Compound & Space group & Case & experiment & Theory & Remark & Theoretical band-gap energy [eV] \\
\hline
GaYBi2 & P3m1 & - & - & RPBE & - & 0.00 \\
BaSrTi2O6 & Pmm2 & - & Ba0.5Sr0.5TiO3 (alloy, Pm-3m): optical gap 3.2 eV (film, spin-coated at 8000 rpm on Si(100), annealed 850 C, reflectance Tauc plot) & PBEsol & - & 1.87 \\
palmierite-type V$_{2}$Sr$_{3}$O$_{8}$ & - & +2.4% uniaxial strain along [0001], other dimensions held & unstrained V2Sr3O8 (rhombohedral, R-3m): optical gap 3.85 eV (fundamental absorption boundary, optical absorption) & HSE06 & - & 5.19 \\
CuCoSi$_{4}$ & R-3m, rhombohedral & at 8 GPa & - & AM05 & - & 0.00 \\
Ge$_{2}$SSe & Pm, monoclinic & +1% biaxial strain in the (001) plane & unstrained Ge2SSe (alloy, Pnma): band gap 1.28 eV (optical absorption) & HSE06@PBE & - & 1.69 \\
LaYPt4Si4 & Cmmm & +1% uniaxial strain along [100] & - & r2SCAN & - & 0.00 \\
Bi$_{2}$IBr & Cm, monoclinic & - & BiBr0.5I0.5 (alloy, C2/m): band gap 0.1 eV (77 K, laser ARPES on cleaved) & HSE06@PBE & - & 0.82 \\
AlGaN$_{2}$ & P3m1, trigonal & -1.5% uniaxial strain along [1-100] & - & HSE06@PBE & - & 4.18 \\
WSeS & Cm, monoclinic & +2% biaxial strain in the (001) plane, other dimensions held & WSeS (P3m1): optical gap 1.89 eV (film, 1 layer, 4 K, reflectance contrast and photoluminescence) & HSE06@PBE & - & 1.33 \\
Ti3HfCN3 & Amm2 & +0.75% biaxial strain in the (100) plane & - & r2SCAN & - & 0.00 \\
TaAlSr$_{2}$O$_{6}$ & P4/mmm, tetragonal & -0.5% uniaxial strain along [100] & - & PBEsol & doubtful & 1.12 \\
rutile HfO2 & P42/mnm & - & HfO2 (amorphous): band gap 5.7 eV (electron energy loss spectroscopy) & GW (G₀W₀@PBE) & - & 5.49 \\
In$_{4}$CdZnSe$_{8}$ & C2, monoclinic & +1% uniaxial strain along [001], other dimensions held & - & r2SCAN & - & 1.42 \\
CdSiN$_{2}$ & P3m1, trigonal & - & - & r2SCAN0 & - & 1.34 \\
Hf$_{2}$Ba$_{2}$N$_{3}$H$_{3}$ & P-4m2, tetragonal & on the lattice of Ba2Hf2N3F3 & - & HSE06@PBE & - & 2.47 \\
Mn$_{6}$SiSnC$_{2}$ & P4/mmm, tetragonal & on the lattice of Mn6GaSnC2 & - & PBEsol & - & 0.00 \\